Simulation summary

[r2SCAN+rVV10] Ag2HgSnSe4 (space group I222): B0 = 29 GPa
[r2SCAN meta-GGA] Ru₂AmP₂ (space group I4/mmm, #139): B0 = 96 GPa
[r2SCAN meta-GGA] SnRbI₃ (space group Pnma, #62): B0 = 15 GPa
[r2SCAN+rVV10] PbCs₂F₆ (space group P-3m1, #164): B0 = 29 GPa
[r2SCAN meta-GGA] EuMn2GeSi (space group I4mm): B0 = 70 GPa
[r2SCAN meta-GGA] HfSiS (space group Pnma, #62): B0 = 122 GPa
[r2SCAN meta-GGA] La₃B₂N₄ (space group Immm, #71): B0 = 144 GPa
[r2SCAN meta-GGA] SnHgZrTe (space group P4/nmm, #129): B0 = 50 GPa
[r2SCAN+rVV10] Be₂KF₅ (space group P31m, #157): B0 = 29 GPa
[r2SCAN meta-GGA] ordered Hf₀.₇₅Zr₀.₂₅O₂ (space group P1, #1): B0 = 218 GPa
[r2SCAN meta-GGA] ScTlF₆ (space group R-3, #148): B0 = 15 GPa
[r2SCAN+U] Lu2CoRhO6 (space group P21/c): B0 = 223 GPa
[r2SCAN meta-GGA] Al₂CuSi₂N₅ (space group P2₁, #4): B0 = 220 GPa
[DFT (PBE)] Ir₃ReCe₂ (space group P6₃/mmc, #194): B0 = 196 GPa
[DFT (PBE)] OsWB₄ (space group Pmma, #51): B0 = 325 GPa
[DFT (PBE)] MoNbC₂ (space group R-3m, #166): B0 = 318 GPa
[DFT (PBE)] hP12-WB₂ (space group P6₃/mmc, #194): B0 = 322 GPa [experimental value: bulk modulus = 349 GPa (powder, ultrasonic)]
[r2SCAN meta-GGA] Os₂UP₂ (space group I4/mmm, #139): B0 = 195 GPa
[r2SCAN meta-GGA] Sn₂NiLa (space group Cmcm, #63): B0 = 83 GPa
[r2SCAN meta-GGA] Mn₂VSb₃ (space group P6₃/mcm, #193): B0 = 65 GPa
[r2SCAN meta-GGA] LaCl (space group R-3m, #166): B0 = 17 GPa
[r2SCAN+rVV10] NiMnO₄H₂ (space group C2/m, #12): B0 = 127 GPa
[r2SCAN+rVV10] BaSe₃ (space group P-42₁m, #113): B0 = 37 GPa
[r2SCAN meta-GGA] Pt₂RhTa (space group Cmcm, #63): B0 = 288 GPa